First-principles data

Within LDA, trigonal Al1 B2 P3 (P3m1) (under 12 GPa) is found to have a volume of 13 Å³ per atom.

tetragonal Ag2 Pb1 S4 Zn1 (I-4) was studied in SevenNet-0 (machine-learned potential), where its volume equals 24 Å³ per atom.

Within r2SCAN, tetragonal Ir2 La1 Zr2 (I4/mmm) is found to have a volume of 23 Å³ per atom.

tetragonal Ag3 Mg2 Nb1 (P4/mmm) was studied in HSE06, where its volume equals 18 Å³ per atom.

tetragonal Ag2 Te4 W1 (I-42m) was studied in r2SCAN+rVV10, where its volume equals 31 Å³ per atom.

cubic gallium antimonate (F-43m) was studied in TM, where its volume equals 25 Å³ per atom.

Within PBEsol, monoclinic Ca1 Fe1 O8 S2 (C2/m) is found to have a volume of 12 Å³ per atom.

tetragonal Ag1 C2 K1 (P4/mmm) ((110) in-plane biaxial strain of -2.25%) was studied in rMS-RPBEl, where its volume equals 26 Å³ per atom.

Within r2SCAN+SOC, trigonal C1 Zr6 (P-31m) is found to have a volume of 21 Å³ per atom.

orthorhombic Cd1 Hg4 S5 (Imm2) was studied in r2SCAN, where its volume equals 26 Å³ per atom.

Experimentally, unstrained BaAl2O4 (P6322) has a volume of 14.88 Å³/atom (diffraction). Within r2SCAN, BaAl2O4 (Ama2) (+1% biaxial strain in the (001) plane) is found to have a volume of 15 Å³ per atom.

tetragonal Br4 O4 Sm3 Y1 (I4mm) was studied in SevenNet-0 (machine-learned potential) (remark: doubtful: it relaxed to a cell whose proportions differ from the given one's by over 8%), where its volume equals 24 Å³ per atom.